As1 Br1 Ni1 Zn1 (P3m1, #156) by r2SCAN+rVV10 -> mean atomic volume 18 Å³ per atom
FeBe2B2 (C2/m) by DFT (r2SCAN) -> mean atomic volume 8 Å³ per atom
Ga1 N5 Zr3 (Cm, #8) by DFT (r2SCAN) -> mean atomic volume 12 Å³ per atom
La3 Nb1 S5 (P4/mmm, #123) by r2SCAN+rVV10 -> mean atomic volume 24 Å³ per atom
Cu1 Fe1 O2 (R-3, #148) by hybrid DFT (HSE06) -> mean atomic volume 16 Å³ per atom; vs experimental value: Cu1 Fe1 O2 (R-3m): volume = 11.41 Å³/atom (diffraction)
Cu3 Gd1 O3 (P-4, #81) by DFT (r2SCAN) -> mean atomic volume 14 Å³ per atom
As1 Se1 V2 (P-6m2, #187) by DFT (r2SCAN) -> mean atomic volume 18 Å³ per atom
cubic Cr3B7O13Br by DFT (r2SCAN) -> mean atomic volume 9 Å³ per atom; vs experimental value: volume = 9.30 Å³/atom (diffraction)